| Formula | Space group | System | Functional | Cell volume per atom [A^3/atom] | expt. |
|---|---|---|---|---|---|
| NiY2O4 | I4/mmm | - | PET-OMat-S (machine-learned potential) | 12.2 | - |
| PbZnS2 | P3m1 | - | PBEsol | 25.4 | - |
| BeZnSeTe | Pmm2 | (100)-plane biaxial strain: +3.6% | PBE+D3(BJ) | 23.7 | - |
| zincite (ZnO) | - | uniaxial strain ∥ [0001]: -1.5% | LDA | 11.2 | unstrained ZnO (P63mc): volume = 11.90 Å³/atom (293 K, diffraction) |